{"formula": "Sc₅As₄Se", "sg": "I4/m, #87", "case": "neutral vacancy on the scandium sublattice (V_Sc) (next to 4 As and 2 Se), supercell size: 30 atoms", "xc": "DFT (PBEsol)", "density of states within about 0.4 eV of the Fermi level [states/eV per atom]": 0.202}
{"formula": "(001) Ti₅NbIr₆ surface", "sg": "Immm, #71", "case": "thickness t = 12.2 Å", "xc": "DFT (r2SCAN)", "surface energy [J/m²]": 2.77}
{"formula": "VPd3", "case": "(111) film, about 11 Å thick, with Zn for the outermost Pd", "xc": "DFT (PBEsol)", "density of states within about 0.2 eV of the Fermi level [states/eV per atom]": 1.161, "spin polarisation near the Fermi level [%]": 65.02, "largest spin moment on one atom [μB]": 2.280}
{"formula": "(112̄0) NaLiCuF₆ surface", "sg": "P312, #149", "case": "thickness t = 5.0 Å", "xc": "hybrid DFT (HSE06)", "computed band gap [eV]": 3.95}
{"formula": "Nb₆Co₅Rh", "sg": "C2/m, #12", "xc": "DFT (PBEsol)", "density of states within about 0.4 eV of the Fermi level [states/eV per atom]": 1.089}
{"formula": "(110) Hf₃Zr₂C₂N₃ surface", "sg": "I4mm, #107", "case": "thickness t = 9.1 Å", "xc": "DFT (r2SCAN)", "density of states within about 0.2 eV of the Fermi level [states/eV per atom]": 0.188}
{"formula": "In5Ga2AsSb6", "sg": "P1", "case": "neutral In-on-Ga antisite (next to 2 As and 2 Sb), 28-atom cell, from the pure elements", "xc": "DFT (PBEsol)", "formation energy [eV]": -0.04}
{"formula": "RbAgPtF₆", "sg": "P312, #149", "case": "neutral interstitial silver (Agᵢ), supercell size: 27 atoms", "xc": "hybrid DFT (HSE06)", "remark": "doubtful", "net spin moment of the cell [μB]": 0.000, "largest spin moment on one atom [μB]": 0.000}
{"formula": "LaPdGa₂Si", "sg": "C2, #5", "case": "indium on the silicon site (In_Si), substituted fraction x = 1/5", "xc": "optB88-vdW", "remark": "doubtful: it includes the strain energy of another functional's geometry", "substitution energy [eV]": 0.38}
{"formula": "(101̄0) Sc₂GeSe surface", "sg": "R3̄m, #166", "case": "thickness t = 4.4 Å", "xc": "BEEF-vdW", "remark": "doubtful: it includes the strain energy of another functional's geometry", "surface energy [J/m²]": 1.01}
{"formula": "(110) Y₃Cu₂ surface", "sg": "Cmmm, #65", "case": "thickness t = 4.2 Å", "xc": "DFT (PBEsol)", "work function [eV]": 3.10}
{"formula": "(112̄0) BeHgS₂ surface", "sg": "R3m, #160", "case": "thickness t = 5.6 Å", "xc": "hybrid DFT (HSE06)", "surface energy [J/m²]": 0.17}
{"formula": "Ba2ZnS3", "sg": "Pnma", "case": "neutral Ba vacancy (10-fold site), 48-atom cell", "xc": "GAM", "remark": "doubtful: the moment doesn't fit the electron count, so bands are partly filled on this k-mesh", "computed widest gap near the Fermi level [eV]": 2.368, "computed gap between filled and empty levels [eV]": 0.000, "expt.": "undoped Ba2ZnS3 (Pnma): band gap 3.18 eV (powder, optical absorption spectrum)"}
{"formula": "NbAu2", "sg": "P6/mmm", "case": "Pb substituting for Au, 1 in 18", "xc": "HISS", "density of states within about 0.4 eV of the Fermi level [states/eV per atom]": 0.374}
{"formula": "LaCuO3", "sg": "Ama2", "xc": "MACE-MPA-0 (machine-learned potential)", "formation energy [eV per atom]": -2.19}
{"formula": "Hf₅Si₃", "sg": "P6₃/mcm, #193", "case": "copper on the silicon site (Cu_Si), substituted fraction x = 1/12", "xc": "hybrid DFT (HSE06)", "density of states within about 0.4 eV of the Fermi level [states/eV per atom]": 0.365}
{"formula": "Zn₆S₅Se", "sg": "C222, #21", "xc": "DFT (r2SCAN)", "volume [Å³ per atom]": 20.1}
{"formula": "MoCo₂", "case": "film with its surfaces parallel to the (001) planes, approximately 8 Å in thickness, {0001}-oriented in the parent hexagonal frame, nickel in place of the outermost cobalt", "xc": "vdW-DF2", "density of states within about 0.2 eV of the Fermi level [states/eV per atom]": 1.213, "spin polarisation near the Fermi level [%]": -3.22, "largest spin moment on one atom [μB]": 0.181}
{"formula": "(100) YPt₂GaGe surface", "sg": "P4/nmm, #129", "case": "thickness t = 8.3 Å", "xc": "r2SCAN+SOC", "remark": "doubtful: it includes the strain energy of another functional's geometry", "surface energy [J/m²]": 1.27}
{"formula": "Pd₂GeO₆", "case": "two-dimensional (2D) nanosheet", "xc": "HISS", "ionization energy [eV]": 10.13}
{"formula": "MgBi2F12", "sg": "P-1", "xc": "HISS", "computed widest gap near the Fermi level [eV]": 5.752, "computed gap between filled and empty levels [eV]": 5.582}
{"formula": "ScInGaAl₂N₅", "sg": "C222₁, #20", "xc": "DFT (PBEsol)", "remark": "doubtful: it relaxed to a cell whose proportions differ from the given one's by over 8%", "volume [Å³ per atom]": 12.3}
{"formula": "ZnTe", "sg": "F-43m", "case": "Hf substituting for Zn, 25% Hf", "xc": "hybrid DFT (HSE06)", "remark": "doubtful: the k-mesh, or the interpolation on it, may be too coarse", "computed widest gap near the Fermi level [eV]": 2.065, "net spin moment of the cell [μB]": 0.250, "largest spin moment on one atom [μB]": 0.024, "expt.": "undoped ZnTe (sphalerite, F-43m): band gap 2.25 eV (at Γ)"}
{"formula": "Zr₃AlC₂ MAX phase", "sg": "P6₃/mmc, #194", "case": "tantalum on the zirconium site (Ta_Zr) (3-fold site), substituted fraction x = 1/24", "xc": "optB88-vdW", "density of states within about 0.4 eV of the Fermi level [states/eV per atom]": 0.302}
{"formula": "monoclinic Ba₂BiTaO₆", "case": "niobium on the bismuth site (Nb_Bi), substituted fraction x = 1/4", "xc": "DFT (PBEsol)", "net spin moment of the cell [μB]": 1.999, "largest spin moment on one atom [μB]": 0.807}
{"formula": "YLuCu4O8", "sg": "I-4", "xc": "MGGAC", "density of states within about 0.4 eV of the Fermi level [states/eV per atom]": 0.221, "spin polarisation near the Fermi level [%]": 98.59, "largest spin moment on one atom [μB]": 0.369}
{"formula": "ordered W₀.₅Mo₄.₅Ge₃", "sg": "C2, #5", "xc": "BEEF-vdW", "density of states within about 0.4 eV of the Fermi level [states/eV per atom]": 0.699}
{"formula": "NaHf₂VF₁₁", "sg": "C2/m, #12", "case": "neutral vacancy on the fluorine sublattice (v_F) (site 5 of 5), supercell size: 30 atoms", "xc": "DFT (PBEsol)", "net spin moment of the cell [μB]": 7, "largest spin moment on one atom [μB]": 2.475}
{"formula": "chalcopyrite AgInTe₂", "case": "iron on the silver site (Fe_Ag), substituted fraction x = 1/8", "xc": "DFT (r2SCAN)", "lattice constant a [Å]": 6.488, "lattice constant c [Å]": 12.85, "mean distance from the doped site to its 4 nearest neighbours [Å]": 2.648, "change in volume per atom [%]": -0.890}
{"formula": "WMo₃S₄Se₄", "sg": "P6̄m2, #187", "case": "neutral selenium antisite on the molybdenum site (Se_Mo) (next to 6 S), vs. pure elements, 36 atoms/cell", "xc": "SevenNet-0+D3(BJ) (machine-learned potential)", "remark": "doubtful", "formation energy [eV]": 4.26}
{"formula": "Tl₂PdHg₂Cl₈", "sg": "C2/m, #12", "case": "cadmium on the thallium site (Cd_Tl), substituted fraction x = 1/4", "xc": "DFT (PBEsol)", "lattice constant a [Å]": 11.21, "lattice constant b [Å]": 6.737, "lattice constant c [Å]": 9.644, "mean distance from the doped site to its 10 nearest neighbours [Å]": 3.251, "change in volume per atom [%]": 1.294}
{"formula": "MnPdP", "sg": "P4/nmm, #129", "case": "neutral vacancy on the phosphorus sublattice (V_P), vs. pure elements, 24 atoms/cell", "xc": "DFT (PBEsol)", "formation energy [eV]": 3.28}